DFT results

HSE06+BSE run on Ac2SeTeH2 [P-3m1] finished: n_BSE(589 nm) = 2.973
HSE06+BSE run on CN [Pnnm], 16 GPa finished: n_BSE(589 nm) = 2.280 [expt.: CN (Pbca): refractive index = 1.462 (film, at 670 nm, 100 K, two-laser interferometry)]
HSE06+BSE run on RbCdCl2Br [P4/mmm], +1% uniaxial strain along [001] finished: n_BSE(589 nm) = 2.026
HSE06+BSE run on La3LuSc2O9 [P3m1] finished: n_BSE(589 nm) = 2.136
HSE06+BSE run on wolframite-type TaGaO4 [P2/c], ε_biax = +1% in the (001) plane finished: n_BSE(589 nm) = 2.263
G0W0+BSE run on LaBiAl2O6 [P4/mmm] finished: n_BSE(589 nm) = 2.433
HSE06+BSE run on Al6Se5S [P3m1], 2 GPa finished: n_BSE(589 nm) = 2.949
HSE06+BSE run on Xe [P63/mmc], at 4 GPa finished: n_BSE(589 nm) = 1.876 [expt.: Xe (solid, Fm-3m) at ambient pressure: refractive index = 1.49 (40 K)]